Simulation summary

With GGA-PBEsol, we obtain for gamma-HMnO$_{2}$ [P2$_{1}$/c] a direction-averaged hole mass m$_{h}$ (harmonic mean) of 1.683 m_0 and a maximum spin magnetic moment on a single atom of 3.455 μ_B.
Calculations on CaMgFeH$_{6}$ [F$\bar{4}$3m] with GGA-PBEsol (remark: without LO-TO splitting) yield a highest Γ-point phonon frequency of 1812 cm-1.
Calculations on Ga$_{3}$NPAs [P3m1] with SevenNet-l3i5 (machine-learned potential) (remark: without LO-TO splitting) yield a highest Γ-point phonon frequency of 493 cm-1.
Calculations on CoFe [C2/m] (+4.5% uniaxial strain along [010]) with EAM (force field) yield a cell volume per atom of 11.5 Å^3/atom. Experiment gives unstrained CoFe (Pm-3m) a volume of 11.66 Å³/atom (diffraction).
Calculations on Rb$_{2}$LiRhBr$_{6}$ [P$\bar{3}$m1] with GGA-PBE (remark: doubtful) yield a direction-averaged hole mass m$_{h}$ (harmonic mean) of 2.450 m_0.
With r²SCAN, we obtain for In$_{6}$PAs$_{5}$ [P3m1] (-2.4% equibiaxial strain in (0001)) (remark: without LO-TO splitting) a highest Γ-point phonon frequency of 324 cm-1.
Calculations on AgRu3Si2 [P6/mmm] with GGA-PBE (remark: doubtful) yield a D(E) averaged from about 0.2 eV below to about 0.2 eV above E$_{F}$ of 0.951 states/eV per atom.
Calculations on LaYTi$_{2}$O$_{6}$ [Fm$\bar{3}$m] with MACE-MPA-0 (machine-learned potential) yield a lowest zone-center optical phonon frequency (negative if imaginary) of -218.4 cm-1.
With GGA-PBE, we obtain for MnCu$_{7}$As$_{4}$ [Amm2] (same cell size and shape as MnCu$_{7}$Sb$_{4}$) a magnetic moment per atom of 0.28 μ_B/atom.
Calculations on CdCoO$_{2}$ [R$\bar{3}$m] (+3.6% equibiaxial strain in (0001)) with GGA-PBEsol yield a Fermi velocity averaged over the Fermi surface of 0.572 10⁵ m/s, a DOS spin polarization near E$_{F}$ of -98.54 % and a maximum spin magnetic moment on a single atom of 2.517 μ_B.
Calculations on ordered Sn$_{0.375}$Ge$_{0.625}$ [Pm] (+1.5% [100]/[010] shear strain) with GGA-PBEsol yield a ⟨d$_{NN}$⟩ of 2.564 Å, a shortest Sn nearest-neighbour distance of 2.604 Å and a distance from Sn to its farthest first-shell neighbor of 2.771 Å.
With GGA-PBEsol, we obtain for CuTaS$_{3}$ [Pnma] (under uniaxial strain of -0.75% in the [001] direction) a calculated E$_{g}$ (direct) of 0.345 eV. In the lab, CuTaS3 (Pnma) shows an optical gap of 1.0 eV (roughly, at an unstated temperature, by diffuse reflectance, on a powder).
Calculations on hcp calcium (initial structure: hcp) with GGA-PBE yield a calculated electronic band gap of 0.00 eV. Experimentally, Ca (Fm-3m) has a band gap of 0 eV (a metal, no gap).
With r²SCAN, we obtain for CaPbHf$_{2}$O$_{6}$ [Amm2] (P = 10 GPa) a lattice parameter along the a axis of 4.067 Å, a b of 7.905 Å, a lattice constant c of 7.914 Å, a ρ$_{calc}$ of 9.139 g/cm^3, a ⟨d$_{NN}$⟩ of 2.118 Å and a shortest Hf nearest-neighbour distance of 2.013 Å.
Calculations on Fe$_{2}$CoAl [P4/mmm] with revTPSS yield a D(E) averaged from about 0.2 eV below to about 0.2 eV above E$_{F}$ of 0.744 states/eV per atom, a Fermi velocity averaged over the Fermi surface of 2.531 10⁵ m/s, a DOS spin polarization near E$_{F}$ of -72.84 % and a maximum spin magnetic moment on a single atom of 2.456 μ_B.
Calculations on HfFeGe [P$\bar{6}$2m] (-1% equibiaxial strain in (10$\bar{1}$0)) with GGA-PBEsol yield a D(E) averaged from about 0.2 eV below to about 0.2 eV above E$_{F}$ of 0.558 states/eV per atom, an energy difference ΔE with respect to the unstrained lattice of 2.932 meV/atom and an average in-plane stress (tensile positive) of -3.217 GPa.
Calculations on Y3Sc4GaN8 [Pmmm] (-2% uniaxial strain along [100]) with r²SCAN yield a calculated E$_{g}$ (direct) of 0.490 eV.
Calculations on titanium dioxide-B (under uniaxial strain of +0.75% in the [010] direction) with PET-MAD-S 1.6 (machine-learned potential) yield an energy difference ΔE with respect to the unstrained lattice of 0.477 meV/atom and a uniaxial stress (+ tensile, − compressive) of 1.702 GPa.
With MACE-MPA-0 (machine-learned potential), we obtain for ScPb$_{2}$SbO$_{6}$ [Fm$\bar{3}$m] a cell volume per atom of 13.8 Å^3/atom.
With HSE06@PBE, we obtain for a 2D sheet of In$_{6}$Te$_{3}$SeS$_{2}$ (remark: doubtful) an ionisation energy of 6.00 eV.
Calculations on ordered FeS$_{0.25}$Te$_{0.75}$ [I4mm] with PBE+D3(BJ) yield a magnetic moment per atom of 0.91 μ_B/atom.
With GGA-PBEsol, we obtain for Fe$_{7}$Co$_{5}$Ni$_{2}$ [P2/m] (under uniaxial strain of +2% in the [001] direction) a D(E) averaged from about 0.4 eV below to about 0.4 eV above E$_{F}$ of 0.890 states/eV per atom, a DOS spin polarization near E$_{F}$ of -63.44 %, a maximum spin magnetic moment on a single atom of 2.684 μ_B, an energy difference ΔE with respect to the unstrained lattice of 1.049 meV/atom and a uniaxial stress (+ tensile, − compressive) of 1.585 GPa.
With DFT-LDA, we obtain for Ga$_{3}$Al$_{3}$PAs$_{5}$ [P3m1] (remark: doubtful) a relative permittivity ε$_{r}$ (electronic contribution, averaged over directions) of 11.34 and a direction-averaged n(0) of 3.368.
Calculations on AlBN$_{2}$ [P$\bar{6}$m2] (P = 1 GPa) with r2SCAN+D3(BJ) yield a calculated E$_{g}$ (direct) of 2.854 eV.
Calculations on Ga$_{2}$AlN$_{3}$ [P3m1] (P3m1 chemical order, 17% hetero-pairs) with PBE+D3(BJ) yield a calculated electronic band gap of 2.40 eV. Experiment gives Ga2AlN3 (alloy, P63mc) a band gap of 4.09 eV (film, photoluminescence peak).
Calculations on CoSn [Pm-3m] with DFT-LDA yield a D(E) averaged from about 0.2 eV below to about 0.2 eV above E$_{F}$ of 1.072 states/eV per atom, a Fermi velocity averaged over the Fermi surface of 2.404 10⁵ m/s, a DOS spin polarization near E$_{F}$ of -48.96 %, a Hill shear modulus of 25.81 GPa, an E$_{VRH}$ of 73.34 GPa and a c$_{11}$ of 179.9 GPa.
Calculations on ordered Cd$_{0.25}$Zn$_{0.75}$O [Amm2] with GGA-PBE (remark: doubtful: the gap is so narrow that the bands may be inverted) yield a direction-averaged hole mass m$_{h}$ (harmonic mean) of 0.172 m_0.
Calculations on CuNi2O4 [Fd-3m] (-0.8% biaxial strain in the (001) plane) with GGA-PBEsol yield a cell volume per atom of 9.4 Å^3/atom.
Calculations on ordered LiFeP$_{0.5}$As$_{0.5}$ [P4mm] (AFM, alternating (100) planes) with GGA-PBE yield a D(E) averaged from about 0.4 eV below to about 0.4 eV above E$_{F}$ of 0.555 states/eV per atom, a maximum spin magnetic moment on a single atom of 0.000 μ_B and a total energy with respect to the ferromagnetically initialised solution of 0.50 meV per Fe atom.
With PBE0@PBE, we obtain for Y$_{2}$AlBN$_{4}$ [Cm] (P = 5 GPa) a calculated electronic band gap of 3.69 eV.
Calculations on CdHgS2 [Pmm2] (-3% biaxial strain in the (100) plane) with Stillinger-Weber (force field) yield an energy difference ΔE with respect to the unstrained lattice of 17.50 meV/atom and an average in-plane stress (tensile positive) of -3.814 GPa.
Calculations on Ni2SeO [P4/mmm] (at 7.5 GPa) with WC yield a D(E) averaged from about 0.2 eV below to about 0.2 eV above E$_{F}$ of 0.846 states/eV per atom, a Fermi velocity averaged over the Fermi surface of 4.725 10⁵ m/s and a maximum spin magnetic moment on a single atom of 0.001 μ_B.